Computed values

Crystal  Symmetry  System  experiment  Theory  Remark  Result
Ga₃BP₄  Amm2  -  -  GFN1-xTB (tight binding)  without LO-TO splitting  highest Γ-point phonon frequency 493 cm-1
Li3Zn  I4/mmm  -  -  PET-OMAD-S (machine-learned potential)  -  mean atomic volume 16 Å³/atom
barium monoaluminate  C2  -  -  DFT-r2SCAN  doubtful; without LO-TO splitting  highest Γ-point phonon frequency 971 cm-1
Zr₂GaSb₃  P4̄m2  -  -  PET-OMAD-S (machine-learned potential)  -  wavenumber of the lowest-lying optical phonon at the Brillouin zone centre (negative if imaginary) 78.16 cm-1
Sc2Si2S7  C2/m  -  -  DFT-HSE06  -  theoretical lowest direct bandgap 2.809 eV
HfSeH₂  R3m  biaxial ε∥ = -0.75%, (0001) plane  -  GW (G0W0@HSE06)  -  theoretical lowest direct bandgap 1.660 eV
InC₃O₆H₃  R3m  -  -  DFT-PBEsol  -  mean atomic volume 9 Å³/atom
PtNi3Al4  Im-3m  -  -  DFT-r2SCAN  -  density of states within about 0.2 eV of the Fermi energy 0.386 states/eV per atom
palladium diselenide  Pbca  uniaxially strained by -1% along [100]  unstrained PdSe2 (Pbca): band gap = 0.4 eV (powder, resistivity)  DFT-r2SCAN  -  theoretical bandgap energy 0.0 eV
VIrGe  F4̄3m  -  -  DFT-HSE06  -  theoretical bandgap energy 1.3 eV
Ni₅Li  P4/mmm  -  -  DFT-PBEsol  -  wavenumber of the lowest-lying optical phonon at the Brillouin zone centre (negative if imaginary) 90.18 cm-1
Na₂LiAu₃C₆  R32  -  -  DFT-r2SCAN  -  formation enthalpy 0.2 eV per atom